Calculated properties

Within DFT-LDA, rock-salt SnTe (Fm-3m, cubic) is found to have a crystal density of 6.744 g/cm^3, a mean nearest-neighbor separation of 3.118 Å, a unit-cell parameter a of 6.237 Å and a ⟨dNN⟩ (Te site, 6-fold coordination) of 3.118 Å. In experiments on it, the density is 6.45 g/cm³ (298 K) and a = 6.318 Å. Within DFT (PBEsol), scheelite-type NaReO4 ((001) plane strained biaxially by +2.4%) is found to have an average volume per atom of 14 Å³/atom.